{"formula": "LuAuS2", "sg": "Pnma, no. 62", "xc": "r2SCAN", "density [g/cm³]": 7.99, "cohesive energy [eV/atom]": 4.87}
{"formula": "VAlB4", "sg": "Pmmm", "xc": "r2SCAN", "density [g/cm³]": 4.15, "cohesive energy [eV/atom]": 5.89, "states at Fermi level [per eV per atom]": 0.196}
{"formula": "BaMg2Sb2", "sg": "P-3m1, no. 164", "xc": "r2SCAN", "electronic permittivity": 8.78}
{"formula": "Cs2MgGeSe4", "sg": "I-42m, no. 121", "xc": "r2SCAN+rVV10", "density [g/cm³]": 4.50, "energy above competing phases [meV/atom]": 36, "cohesive energy [eV/atom]": 3.42}
{"formula": "CsZnSb", "sg": "P-6m2", "xc": "HSE06, on the structure from r2SCAN+rVV10, of the electrons alone, at long wavelengths", "birefringence in HSE06": 0.962, "refractive index in HSE06": 2.882}
{"formula": "InGeTe3", "sg": "R-3", "xc": "r2SCAN+rVV10", "hole mass in the heaviest direction [mₑ]": 1.01, "holes' distance to the next band at their edge [eV]": 0.43, "electrons' least distance to the next band, among the states near their edge [eV]": 0.38, "holes' least distance to the next band, among the states near their edge [eV]": 0.00, "complexity factor of the holes": 12.8}
{"formula": "SrHg3Ge", "sg": "P4/mmm, no. 123", "xc": "r2SCAN", "calculated band gap [eV]": 0.00}
{"formula": "Cs2RhTlH6", "sg": "Fm-3m, no. 225", "xc": "a calculation of effective masses (r2SCAN on HSE06's structure, without spin-orbit coupling)", "mean hole mass [mₑ]": 6.33, "density-of-states mass of the electrons [mₑ]": 6.10, "electron mass in the lightest direction [mₑ]": 0.52, "electron mass in the heaviest direction [mₑ]": 0.52, "electrons' distance to the next band at their edge [eV]": 0.00, "density-of-states mass of the holes [mₑ]": 6.68}
{"formula": "MgSb2O6", "sg": "P-31m, no. 162", "xc": "r2SCAN+rVV10", "volume [Å³ per atom]": 11.5, "lab value": "MgSb2O6 (P42/mnm): volume 10.97 Å³/atom (diffraction)"}
{"formula": "ordered ZrSe1.5S0.5", "sg": "R-3m, no. 166", "xc": "r2SCAN with independent particles and r2SCAN's gap, at long wavelengths", "long-wave birefringence by independent particles": 0.155, "long-wave refractive index by independent particles": 3.35}
{"formula": "LiCuS", "sg": "P4/nmm, no. 129", "xc": "r2SCAN", "static dielectric constant": 18.6}
{"formula": "Tl2Pb2O3", "sg": "I213, no. 199", "xc": "r2SCAN", "mean mass of the heavier carrier [mₑ]": 1.13}
{"formula": "Ba2MgP2", "sg": "Ibam, no. 72", "xc": "r2SCAN+rVV10", "net magnetic moment [μB per atom]": 0.00}
{"formula": "UZr2C3", "sg": "Immm, no. 71", "xc": "LDA", "repulsion by spin fluctuations μₛ": 0.19}
{"formula": "NaBa2(HF2)F4", "sg": "C2/m, no. 12", "xc": "r2SCAN", "volume [Å³ per atom]": 16.3}
{"formula": "MgGa2", "sg": "Fd-3m, no. 227", "xc": "r2SCAN", "formation energy [eV per atom]": -0.04, "lab value": "MgGa2 (phase not stated): formation enthalpy -34.2 kJ/mol, or -0.11815 eV/atom (referred to solid Mg and solid Ga)"}
{"formula": "Li2GeMoO6", "sg": "R3, no. 146", "xc": "r2SCAN", "volume [Å³ per atom]": 10.2}
{"formula": "Zn3Si2S3", "sg": "R3m, no. 160", "xc": "r2SCAN", "net magnetic moment [μB per atom]": 0.00}
{"formula": "ordered Mg0.25Cd0.75Se", "sg": "P-43m, no. 215", "xc": "r2SCAN", "calculated Kane energy of the transition across the least direct gap [eV]": 10.05, "calculated height of the onset of absorption above the band gap [eV]": 0.08}
{"formula": "Pd5InAs", "sg": "P4/mmm, no. 123", "xc": "r2SCAN", "formation energy [eV per atom]": -0.53}
{"formula": "KAg2SbS4", "sg": "I-42m, no. 121", "xc": "r2SCAN", "electronic permittivity": 5.91, "lowest optical vibration [cm⁻¹]": 9, "highest vibration at Γ, with the longitudinal shift [cm⁻¹]": 387, "frequency of Ag in step with its own copies [cm⁻¹]": 75}
{"formula": "La3ScBi2Sb3", "sg": "P63/mcm, no. 193", "case": "wavelength: 633, thickness: 10", "xc": "r2SCAN+rVV10", "yellowness b*": 1, "chroma C*": 1, "share of sunlight that a flat surface absorbs [%]": 50, "transmittance of daylight through a film 10 nm thick [%]": 23, "width of the hyperbolic range of photon energy [eV]": 0.02, "contrast of the reflectance between polarisations at 633 nm [points]": 2}
{"formula": "Zn2P2S6", "sg": "C2/m", "xc": "r2SCAN+rVV10", "density [g/cm³]": 3.24, "energy above competing phases [meV/atom]": -2, "lab value": "density 3.18 g/cm³ (monoclinic)"}
{"formula": "LaAl2Ge2", "sg": "P-3m1, no. 164", "xc": "r2SCAN", "volume [Å³ per atom]": 22.5, "lab value": "volume 22.43 Å³/atom (diffraction)"}
{"formula": "YGa2Si2", "sg": "P-3m1, no. 164", "xc": "r2SCAN", "net magnetic moment [μB per atom]": 0.00}
{"formula": "K3In5Se8", "sg": "P422, no. 89", "xc": "HSE06", "calculated least direct gap [eV]": 2.51}
{"formula": "K2PbF6", "sg": "P-3m1", "xc": "r2SCAN", "density [g/cm³]": 4.63, "energy above competing phases [meV/atom]": -11, "cohesive energy [eV/atom]": 3.71}
{"formula": "Na2S", "sg": "P-62m, no. 189", "xc": "HSE06", "calculated band gap [eV]": 2.98}
{"formula": "CaNi2SiP", "sg": "I4mm, no. 107", "xc": "r2SCAN", "resistivity at 300 K [μΩ cm]": 24.1}
{"formula": "Li3Cu2Be", "sg": "P4/mmm, no. 123", "xc": "r2SCAN", "net magnetic moment [μB per atom]": 0.00}
{"formula": "BaCaRh2H6", "sg": "Fm-3m, no. 225", "xc": "PBEsol", "net magnetic moment [μB per atom]": 0.00}
{"formula": "CsPbSb", "sg": "Imm2", "xc": "Slack's formula on r2SCAN+rVV10's elastic constants", "lattice thermal conductivity at 300 K by Slack's formula [W/(m K)]": 1.1}